First-principles data

Crystal, Symmetry, System, lab value, Theory, Calculated energy gap [eV]
BaPbZr2O6, "P4mm, No. 99", -, -, DFT (r2SCAN), 3.7
Ag3Ni, "Pm-3m, No. 221", -, -, DFT-PBE, 0.0
Pb2HfSnO6, "Amm2, No. 38", -, -, DFT (LDA), 2.3
GaPO4, I-4, -, GaPO4 (P3121): band gap = 7.1 eV, PBE+D3(BJ)-ATM, 4.7
CdGeO2, "P4mm, No. 99", -, -, LDA (VWN), 0.5
Cs4HfSnI12, "R-3m, No. 166", -, -, DFT-PBE, 0.6
WAsI, "P-6m2, No. 187", fixed WPI cell, -, r2SCAN+rVV10, 0.0
WAl4, "Cm, No. 8", +1% [001] uniaxial strain, -, rSCAN, 0.0